Calculated properties

Task: estimate the DFT-PBE result for AgSn [Pm-3m].
Answer: electronic density of states near the Fermi level (within about 0.2 eV) 0.370 states/eV per atom, mean carrier speed at the Fermi energy 11.64 10⁵ m/s, elastic modulus C11 58.21 GPa, elastic modulus C12 64.67 GPa and elastic modulus C44 8.62 GPa

Q: What does PET-OMat-S (machine-learned potential) give for GaAlNAs [P3m1] (remark: without LO-TO splitting)?
A: The ω_max(Γ) is 640 cm-1.

Q: What does DFT-PBEsol give for InBSb2 [P3m1] (at 1.5 GPa)?
A: The volume change is -2.554 %.

Q: What does DFT-PBEsol give for InF3 [Pm-3m]?
A: The mean atomic volume is 17.6 Å3/atom.
In the lab, InF3 (R-3c) shows a volume of 15.19 Å³/atom (diffraction).

Task: estimate the HSE06@PBE result for Cd2ZnTe3 [I-4m2].
Answer: theoretical direct band gap 1.579 eV

Task: estimate the DFT-PBE result for ordered W0.25Mo0.75SeTe [Imm2] ((010) plane strained biaxially by +0.75%).
Answer: hole conductivity effective mass (directional harmonic mean) 1.169 m_0

Task: estimate the DFT-PBEsol result for Tl2MnGeTe4 [I-42m] ((001) plane strained biaxially by +2.4%).
Answer: (001) out-of-plane strain -1.726 %

Task: estimate the DFT-PBEsol result for rocksalt magnesium sulfide (remark: without LO-TO splitting).
Answer: ω_max(Γ) 244 cm-1
Experimentally, it has a highest zone-centre phonon of 240 cm⁻¹ (infrared spectroscopy).

Task: estimate the MACE-MPA-0 (machine-learned potential) result for ordered Cd0.25Hg0.25Zn0.5S [Cm] (remark: without LO-TO splitting).
Answer: ω_max(Γ) 302 cm-1

Task: estimate the DFT-r2SCAN result for rocksalt lithium bromide.
Answer: mean atomic volume 20.6 Å3/atom
Experiment gives it a volume of 20.81 Å³/atom (diffraction).

Task: estimate the MACE-MPA-0 (machine-learned potential) result for ordered Ge0.125Si0.875 [R3m].
Answer: mean atomic volume 20.8 Å3/atom

Task: estimate the WC result for rocksalt lanthanum monosulfide [Fm-3m].
Answer: mean atomic volume 24.6 Å3/atom
In the lab, it shows a volume of 24.24 Å³/atom (diffraction).

Task: estimate the PET-OMAD-S (machine-learned potential) result for ordered In0.5Ga1.5BN3 [P3m1] (remark: without LO-TO splitting).
Answer: ω_max(Γ) 1194 cm-1

Task: estimate the PET-OMat-S (machine-learned potential) result for WMnB8 [P2/m].
Answer: formation energy from the elements -0.16 eV/atom

Q: What does DFT-PBEsol give for ordered Ta0.5Nb0.5P [Imm2] (uniaxially strained by +1% along [010])?
A: The mean atomic volume is 15.6 Å3/atom.

Q: What does DFT-PBE give for an ultrathin sheet of tungsten disulfide (strained +1% along both in-plane axes)?
A: The E_vac − E_VBM is 5.66 eV.

Task: estimate the DFT-r2SCAN result for MnP-type NiSi [Pnma] (+2.4% uniaxial strain along [001], other dimensions held).
Answer: theoretical E_g 0.00 eV
In experiments on unstrained NiSi (Pnma), the band gap is 0 eV (a metal, no gap).

Task: estimate the DFT-r2SCAN result for LiNbS3 [R3c].
Answer: cell parameter a 6.299 Å, lattice constant c 17.05 Å, density ρ 3.334 g/cm3 and average distance from each atom to its closest neighbor 2.349 Å

Task: estimate the DFT-PBEsol result for Ga3AsSb2 [Imm2] ((001) plane strained biaxially by +0.8%).
Answer: longest As bond length in the first coordination shell 2.523 Å and (001) out-of-plane strain -0.783 %

Q: What does DFT-PBEsol give for Al12As9SbP2 [Pm] (+2.4% biaxial (010) strain at constant perpendicular cell length) (remark: doubtful)?
A: The electron effective mass m* is 0.13 m_0.

Q: What does PBE+D3(BJ) give for GaSb3STe5 [R3m]?
A: The electronic density of states near the Fermi level (within about 0.2 eV) is 0.164 states/eV per atom.

Task: estimate the DFT-PBEsol result for CoAgCu [P3m1] (-4.5% biaxial (0001) strain at constant perpendicular cell length).
Answer: average distance from each atom to its closest neighbor 2.469 Å, shortest Cu–neighbor distance in the first coordination shell 2.443 Å and longest Cu bond length in the first coordination shell 2.673 Å

Q: What does DFT-PBE give for PbCdS2 [P4/mmm]?
A: The electronic density of states near the Fermi level (within about 0.2 eV) is 0.134 states/eV per atom, the shear modulus (VRH average) is 29.58 GPa, the aggregate Young's modulus Y (VRH) is 75.80 GPa, the elastic modulus C11 is 95.52 GPa, the elastic modulus C12 is 50.63 GPa and the elastic modulus C13 is 27.08 GPa.

Q: What does DFT-PBEsol give for vanadium disilicide [I4/mmm] (in the WSi2 lattice)?
A: The theoretical E_g is 0.00 eV.
Measurements on unstrained VSi2 (P6222) find a band gap of 0 eV (a metal, no gap).